[r2SCAN meta-GGA] ScZrRuCo(110) [P4mm, #99], film thickness 4.5 Å (remark: doubtful): maximum atom-resolved spin moment = 0.855 Bohr magnetons
[r2SCAN+SOC] Nb2Mo4IrAl [Pm, #6], neutral iridium on the niobium site (IrNb) (site 1 of 2), 32-atom simulation cell: electronic density of states near the Fermi level (within about 0.4 eV) = 0.849 states/eV per atom
[AM05] Y2CuGa [P4/mmm, #123]: electronic density of states near the Fermi level (within about 0.4 eV) = 0.735 states/eV per atom
[r2SCAN meta-GGA] CsThS2F(100) [P2_1/m, #11], film thickness 7.9 Å: E_vac − E_CBM = 1.94 eV
[HSE06 hybrid DFT] CsTlZn2Sb2 [P-3m1, #164]: ΔEf = -0.27 eV atom⁻¹
[r2SCAN meta-GGA] LiLuSTe [P3m1, #156] (remark: doubtful): me* = 0.74 m0
[HSE06 hybrid DFT] orthorhombic MgGeN2 [Pna21], Bi substituting for Mg, 1 in 8: computed max. energy gap near EF = 1.217 eV, computed highest occupied to lowest unoccupied eigenvalue gap = 1.177 eV, net spin magnetic moment per cell = 1 Bohr magnetons, maximum atom-resolved spin moment = 0.190 Bohr magnetons [experimental value: MgGeN2 (Pna21): band gap = 4.28 eV (film, optical transmittance)]
[PBEsol+DMFT] MgMnIn4Se3S5 [Cm, #8]: largest persistent d-electron local moment in the paramagnet = 4.493 Bohr magnetons, largest instantaneous d-shell magnetic moment = 4.537 Bohr magnetons
[r2SCAN meta-GGA] ZrTi5N6 [P4/mmm, #123]: electronic density of states near the Fermi level (within about 0.4 eV) = 0.400 states/eV per atom
[LDA (VWN)] TaRh, (001)-oriented film, thickness ≈ 11 Å, indexed as {0001} in the underlying hexagonal cell: electronic density of states near the Fermi level (within about 0.2 eV) = 0.870 states/eV per atom
[HSE06 hybrid DFT] Ga3BNAs3 [Cm, #8] (remark: doubtful: it includes the strain energy of another functional's geometry): ΔEf = -0.11 eV atom⁻¹
[DFT (PBEsol)] ordered In0.5Al0.5Sb [P3m1, #156]: c44 = 19.32 GPa, Hill-averaged Poisson ratio = 0.284, vL (polycrystal) = 3.991 km s⁻¹, S-wave velocity of the polycrystalline material = 2.191 km s⁻¹, Debye temperature from elastic constants = 229.4 K
[HSE06 hybrid DFT] NbCoNi3Ag [R3m, #160]: computed electronic band gap = 0.00 eV
[v2-sregTM] Mg3La3IrPd2(10-10) [P-62m, #189], film thickness 19.4 Å: electronic density of states near the Fermi level (within about 0.2 eV) = 0.743 states/eV per atom
[DFT (PBEsol)] chalcopyrite MgSiP2, substitutional nickel impurity at the silicon site (NiSi), 1/16 substitution: net spin magnetic moment per cell = 2 Bohr magnetons, maximum atom-resolved spin moment = 0.614 Bohr magnetons
[HSE06 hybrid DFT] Ag2P2O7 [C2/m]: electronic density of states near the Fermi level (within about 0.4 eV) = 0.145 states/eV per atom
[DFT (PBEsol)] BaPtTe(11-20) [P6_3/mmc, #194], film thickness 4.6 Å: surface energy γ = 0.47 J/m2
[r2SCAN meta-GGA] ordered Zr0.125Ti0.875Se [Cm, #8] (remark: doubtful: the cells may differ in a second way, such as a distortion that only some of them made, so their differences needn't come from the stated change): mixing energy relative to TiSe and ZrSe in the Pnma structure = 8.358 meV atom⁻¹
[HSE06 hybrid DFT] Ta4CuTe4Se4 [I-4m2, #119], neutral boron interstitial defect (B_i), 26-atom simulation cell: electronic density of states near the Fermi level (within about 0.4 eV) = 0.208 states/eV per atom
[HSE06 hybrid DFT] Ga8N3P3Sb2 [P1, #1], substitutional silicon impurity at the nitrogen site (SiN) (site 3 of 3), 1/6 substitution: electronic density of states near the Fermi level (within about 0.4 eV) = 0.071 states/eV per atom
[DFT-LDA] BaMgBiF [P4/nmm, #129]: directionally averaged hole effective mass (harmonic mean) = 0.310 m0
[BEEF-vdW] InGa2S4 [Pm, #6]: ΔEf = -0.56 eV atom⁻¹
[HSE06 hybrid DFT] ZrRuAl [P31m, #157], neutral vacant aluminum site (VAl), 27-atom simulation cell: electronic density of states near the Fermi level (within about 0.4 eV) = 0.525 states/eV per atom
[TM] ordered La2YP0.5Sb2.5 [P-1, #2]: electronic density of states near the Fermi level (within about 0.4 eV) = 0.189 states/eV per atom